Simulation summary

Crystal & Space group & System & Method & Remark & Result & expt. \\
\hline
Ta4WTe10 & Cm & neutral Te vacancy (site 10 of 10), 45-atom cell & HSE06 hybrid DFT & - & mean density of states in a window of roughly ±0.4 eV centred on E$_{F}$ 0.580 states/eV per atom & - \\
MgPb$_{2}$S$_{2}$Se & P3m1 & (11$\bar{2}$0) surface, 10.1 Å film & DFT (PBEsol) & - & γ$_{surf}$ 0.5 J/m2 & - \\
Ni2Cu & I41/amd & - & r2SCAN meta-GGA & - & magnetic moment 0.4 μB per atom & - \\
Ta5TiC5Si & Cm & O substituting for C (site 4 of 5), 20% O & r2SCAN meta-GGA & - & cell parameter a 10.45 Å; lattice constant b 3.083 Å; unit-cell edge length c 10.15 Å; mean distance between the dopant and its 5 nearest neighbours 2.301 Å; per-atom volume change ΔV/V$_{0}$ -3.273 % & - \\
Ag$_{2}$In$_{2}$S$_{3}$Te & C2 & As$_\text{Te}$ center, 12.5% As & HISS & doubtful & calculated widest DOS gap near the Fermi level E$_{F}$ 1.112 eV; calculated highest occupied to lowest unoccupied eigenvalue gap 1.112 eV & - \\
CaIrO$_{3}$ & P6$_{3}$22 & Rh$_\text{Ir}$ center, 1 in 6 & DFT-LDA & - & mean density of states in a window of roughly ±0.4 eV centred on E$_{F}$ 0.437 states/eV per atom & - \\
alpha-GaBr$_{2}$ & - & - & HSEsol & - & calculated band-gap energy 3.9 eV & - \\
Ta$_{4}$Mo$_{3}$ & C2/m & (100) surface, 5.1 Å film & optB86b-vdW & - & mean density of states in a window of roughly ±0.2 eV centred on E$_{F}$ 1.105 states/eV per atom & - \\
SrZnO$_{2}$ & R$\bar{3}$m & - & vdW-DF-cx & - & volume per atom 19 Å³/atom & SrZnO2 (Pnma): volume 13.90 Å³/atom (diffraction) \\
RuAsP & P2/m & Sb$_\text{As}$ center, 1 in 8 & B3LYP & doubtful: the k-points may have missed a band edge, or a crossing of bands & calculated widest DOS gap near the Fermi level E$_{F}$ 1.073 eV; calculated highest occupied to lowest unoccupied eigenvalue gap 1.073 eV & undoped RuAsP (phase not stated): optical gap 0.8 eV (298 K, approximate, sintered powder, diffuse reflectance) \\
Al$_{3}$P$_{2}$Sb & Imm2 & V$_\text{P}^{0}$ center, 54-atom cell & HSE06 hybrid DFT & doubtful & total magnetization of the cell 1 Bohr magnetons & - \\
TaMoSe$_{4}$ & Cm & sheet, 1 layer & HSE12s+SOC & doubtful: this k-mesh is coarse for a metal & EA 5.3 eV & - \\